At the r²SCAN+rVV10 level, NaInGeTe₄ in I4̄, No. 82 shows a Vzz(Na) of 0.79 ×10²¹ V/m², an asymmetry parameter of the electric field gradient at Na of 0.00, a magnitude of the Na quadrupole coupling constant of 1.99 MHz, a highest zero-field quadrupole resonance frequency of the Na nuclei of 0.994 MHz, a Vzz(In) of 9.57 ×10²¹ V/m² and an asymmetry parameter of the electric field gradient at In of 0.00. According to DFT-r2SCAN, NiIrSi₂ in Pmm2, No. 25 has an average Bader volume of Ni of 11.7 Å³, an average Bader volume of Ir of 18.9 Å³ and an average Bader volume of Si of 9.6 Å³. At the DFT-r2SCAN level, LaY₂Mg₃RhIr₂ in Amm2, No. 38 shows a dip position in the reflection spectrum of 580 nm and a dip reflectivity R_dip of 53 %. According to DFT-r2SCAN, Ti4Nb3Al9 in P4/mmm has an average QTAIM charge of Ti of 0.97 e, an average QTAIM charge of Nb of -0.32 e and an average QTAIM charge of Al of -0.32 e. According to DFT-r2SCAN, YRuAl₃ in Pm3̄m, No. 221 has a density of states at the Fermi level of 0.35 per eV per atom. At the DFT-r2SCAN level, Ca₅MgIn₆ in Immm, No. 71 (remark: metallic, and in good metals electrons carry most of the heat) shows a B/G of 1.87, a longitudinal wave speed cL of 3.78 km/s, a transverse speed of sound of 2.11 km/s, an average sound speed v_avg of 2.35 km/s, a Debye temperature of 232 K and a κph,min of 0.49 W/m·K. At the DFT-HSE06 level, monoclinic Gd₂O₃ shows a computed electronic band gap of 5.29 eV. Experiment gives Gd2O3 (C2/m) an optical gap of 5.1 eV (roughly, at an unstated temperature, by electron energy-loss spectroscopy, on a thinned polycrystal). According to DFT-r2SCAN, Ca₈RhAg₂ in C2/m, No. 12 has a bare intraband plasma frequency ħω_p of 3.20 eV, a minimum unscreened plasma energy over polarizations of 2.99 eV, a ħω of the lowest plasmon of 4.68 eV, a width Δ(ħω) of the transparency band above the plasmon of 0.00 eV, a plasmonic quality factor −ε1/ε2 at 633 nm of 1.2 and a fraction of incident sunlight absorbed by an opaque specimen of 32 %.